Computed values

When NiPtSe2Br2 in P-3m1 is calculated with r2SCAN+rVV10, the shear modulus is 19 GPa and the Young's modulus is 49 GPa.
We ran r2SCAN+rVV10 on Rb2In2O3 in R32 and found that its shear modulus is 23.4 GPa and its Young's modulus is 61.1 GPa.
We ran r2SCAN+rVV10 on BeAl2Se4 in I-42m and found that its shear modulus is 34 GPa and its Young's modulus is 84 GPa.
When LaPt in Cmcm is calculated with r²SCAN, the shear modulus is 21 GPa and the Young's modulus is 59 GPa.
We ran r²SCAN on Y4C2F in Imma and found that its shear modulus is 52 GPa and its Young's modulus is 128 GPa.
We ran r2SCAN+rVV10 on uzonite (tetraarsenic pentasulfide) and found that its shear modulus is 9 GPa and its Young's modulus is 21 GPa.
When Tl3NbSe4 in I-43m is calculated with r2SCAN+rVV10, the shear modulus is 8 GPa and the Young's modulus is 21 GPa.
When V3Co2PN in P4/mmm is calculated with r²SCAN, the shear modulus is 89 GPa and the Young's modulus is 234 GPa.
When Nb3Tc4In2 in I4/mmm is calculated with GGA-PBEsol, the shear modulus is 63 GPa and the Young's modulus is 166 GPa.
When BaV4O9 in P4/n is calculated with r2SCAN+U, the shear modulus is 33 GPa and the Young's modulus is 81 GPa.
When B5C2 in C2/c is calculated with r2SCAN+rVV10, the shear modulus is 293 GPa and the Young's modulus is 644 GPa.
When low cristobalite (silica) is calculated with r²SCAN, the shear modulus is 43 GPa and the Young's modulus is 65 GPa. Experiment gives it a shear modulus of 39.1 GPa (Hill average of Brillouin-scattering elastic constants) and a Young's modulus of 65.2 GPa (Hill average of Brillouin-scattering elastic constants).
When Ca4TlPb3 in P4/mmm is calculated with r²SCAN, the shear modulus is 10 GPa and the Young's modulus is 27 GPa.
We ran r²SCAN on Be3SiAs2Se2 in P-4m2 and found that its shear modulus is 60 GPa and its Young's modulus is 144 GPa.
When PtSnSe in Pca2_1 is calculated with r²SCAN, the shear modulus is 62 GPa and the Young's modulus is 157 GPa.
We ran r²SCAN on Re3CoOs in Cmcm and found that its shear modulus is 190 GPa and its Young's modulus is 483 GPa.